We ran HSE06 on CaLaIrZn in Amm2 and found that its theoretical Eg is 0.00 eV. When Ga3Al2P4As in R3m is calculated with HSE06, the theoretical Eg is 1.92 eV. When IrB in Cmcm is calculated with rev-vdW-DF2, the theoretical Eg is 0.00 eV. We ran r2SCAN+rVV10 on W2VSnS8 in Imm2 and found that its theoretical Eg is 0.00 eV. When Zn2Bi2O7 in C2/m is calculated with HSE06, the theoretical Eg is 1.15 eV. We ran HSE06+D3(BJ) on anatase TiO2 in I41/amd and found that its theoretical Eg is 3.61 eV. In the lab, TiO2 (I41/amd) shows a band gap of 3.2 eV (anatase). When Mn6GaGe in P4/mmm is calculated with HSEsol, the theoretical Eg is 0.00 eV. When Rb4WO5 in I4 (on the lattice of Cs4WO5) is calculated with HSE06, the theoretical Eg is 3.45 eV. We ran HSE06 on SnGeO2 in Pc and found that its theoretical Eg is 2.46 eV. When MnTe in P63/mmc is calculated with HSEsol (remark: not the ground state), the theoretical Eg is 0.00 eV. Experimentally, it has a band gap of 1.3 eV (roughly, an indirect gap, at liquid-helium temperature, on a bulk sample). We ran PBEsol+DMFT on Ir3Pd2 in I4/mmm and found that its theoretical Eg is 0.00 eV. When ScPd2Sb in Fm-3m is calculated with sX-LDA, the theoretical Eg is 0.00 eV. When Ru7Ir in I4/mmm (on the lattice of Fe7Ir) is calculated with MS0, the theoretical Eg is 0.00 eV. We ran optB88-vdW on Ag3PSe4 in Pmn21 and found that its theoretical Eg is 0.36 eV. When Pb3Cd2Se5 in R-3m (-1% uniaxial strain along [11-20]) is calculated with HSE06, the theoretical Eg is 0.86 eV. We ran r2SCAN on Ru6Ag6CuNi3 in Fmm2 (+6.75% shear strain between [001] and [100]) and found that its theoretical Eg is 0.00 eV. When La5ZnPb3 in P63/mcm is calculated with HSE06, the theoretical Eg is 0.00 eV. When RbCl2 in I4/mmm (+3% biaxial strain in the (110) plane, other dimensions held) is calculated with HSE06, the theoretical Eg is 4.32 eV. We ran PBEsol+DMFT on RbCrS2 in C2/c and found that its theoretical Eg is 0.00 eV. When Bi2Si3O9 in P63/m is calculated with B3PW91, the theoretical Eg is 5.37 eV. We ran HSE06 on Cs6OTe2 in P-3m1 (at 0.5 GPa) and found that its theoretical Eg is 2.68 eV. We ran HSE12 on C10H2I2O2S2 in P21/c and found that its theoretical Eg is 1.99 eV. We ran HSE06 on Ni3AuInBi in P-6m2 and found that its theoretical Eg is 0.00 eV. When Mg8SSe7 in P3m1 (-4.5% biaxial strain in the (0001) plane) is calculated with evGW0@r2SCAN, the theoretical Eg is 4.34 eV.